PdCuAuIn [Pmmm], at 4.5 GPa
functional: LDA
computed band gap: 0.00 eV

monoclinic Rh10TiGe5 [Pm, no. 6]
functional: PET-OMAD-S (machine-learned potential)
shear modulus (Hill average): 68.07 GPa
Young's modulus (Hill average): 183.1 GPa
Poisson's ratio (Hill average): 0.345
longitudinal speed of sound in a polycrystal: 5.143 km/s
transverse speed of sound in a polycrystal: 2.503 km/s
elastic Debye temperature: 349.4 K

orthorhombic Fe5PtPdNi [Amm2, no. 38], biaxially strained by +1% in the (001) plane
functional: PBEsol
lattice constant a: 3.699 Å
lattice constant b: 7.470 Å
lattice constant c: 7.116 Å
density: 10.80 g/cm³
mean distance to the nearest neighbour: 2.556 Å
shortest distance from Pt to its first shell of neighbours: 2.550 Å

TaNbO5 [Immm]
functional: PBEsol
energy of formation: -2.83 eV per atom

trigonal ordered Mg0.5Zn0.5Se [P3m1, no. 156], uniaxial strain ε = +1.5% along [0001]
functional: vdW-DF-C09
mean electron mass: 0.14 electron masses

rhombohedral CuGaTi2S6 [R3, no. 146]
functional: MACE-MPA-0 (machine-learned potential)
elastic constant C11: 122.5 GPa
elastic constant C12: 57.32 GPa
elastic constant C13: 47.11 GPa
elastic constant C33: 119.1 GPa
elastic constant C44: 3.99 GPa

triclinic Fr3CuAg2Bi2 [P-1, no. 2], P-1 ordered phase, 67% dissimilar pairs
functional: PET-MAD-S 1.6 (machine-learned potential)
energy relative to the C2/m order with 67% unlike pairs: 0.118 meV/atom

tetragonal Zn2GaPN4 [I-4, no. 82]
functional: RS-DDH
computed band gap: 4.09 eV

monoclinic Mo2HfPtSe8 [P2/m, no. 10], under 2 GPa pressure
functional: GFN1-xTB (tight binding)
remark: doubtful: it relaxed to a cell whose proportions differ from the given one's by over 8%
computed band gap: 0.00 eV

hexagonal CaHgSn [P6_3/mmc, no. 194], in the CaZnSn lattice
functional: PBEsol
mean distance to the nearest neighbour: 2.851 Å
mean distance from the Hg site to its 3 nearest neighbours: 2.631 Å

tetragonal V8Cr [I4/mmm, no. 139]
functional: HSE06
computed band gap: 0.00 eV

orthorhombic Hf3Fe [Cmcm, no. 63], biaxially strained by +3% in the (001) plane
functional: r2SCAN
density of states within about 0.2 eV of the Fermi level: 1.125 states/eV per atom
energy relative to the unstrained cell: 17.91 meV/atom
mean in-plane stress, positive in tension: 4.930 GPa

triclinic Zn2Sn2BiAsSb2 [P1, no. 1]
functional: r2SCAN
remark: doubtful: so small a gap may close between the k-points
computed band gap: 0.05 eV

tetragonal La3Fe2O7 [I4/mmm, no. 139]
functional: r2SCAN
density: 6.802 g/cm³
mean distance to the nearest neighbour: 2.136 Å
lattice constant a: 3.892 Å
lattice constant c: 20.64 Å
mean distance from the Fe site to its 6 nearest neighbours: 2.009 Å

orthorhombic CuCoSnSe4 [Imma, no. 74], biaxially strained by +1% in the (001) plane
functional: HSEsol
computed smallest direct gap: 0.751 eV

sinoite (Si2N2O)
functional: HSE06
volume: 11.9 Å³ per atom
lab value: volume = 11.81 Å³/atom (diffraction)

rhombohedral Sr8RuIrO12 [R-3, no. 148]
functional: HSE06
net moment: 0.14 μB per atom

tetragonal HfFe4Al8 [I4/mmm, no. 139], under 10 GPa pressure
functional: PET-OMat-S (machine-learned potential)
volume: 13.1 Å³ per atom

rock-salt LaS
functional: WC
volume: 24.6 Å³ per atom
lab value: volume = 25.08 Å³/atom (diffraction)

NaFeS2 [I-42d]
functional: r2SCAN
net moment: 0.00 μB per atom

tetragonal Rh4Zn3Sn [I4/mmm, no. 139]
functional: r2SCAN+SOC
density of states within about 0.2 eV of the Fermi level: 0.302 states/eV per atom

trigonal SnIn4Te7 [P-3m1, no. 164], in the SnSb4Te7 lattice
functional: vdW-DF2
computed band gap: 0.00 eV

Ta2Ir [I4/mmm], -2% uniaxial strain along [001]
functional: MN12-L
density of states within about 0.2 eV of the Fermi level: 1.005 states/eV per atom
mean Fermi velocity: 3.400 10⁵ m/s

orthorhombic Mg4La4BiP3O2 [Amm2, no. 38]
functional: r2SCAN
computed band gap: 0.00 eV